How well do first-principles methods describe CH4N6 (P21/c)?

Volume: lab: 9.62 Å³/atom (293 K, diffraction) | calculated: r2SCAN+rVV10 8.94 Å³/atom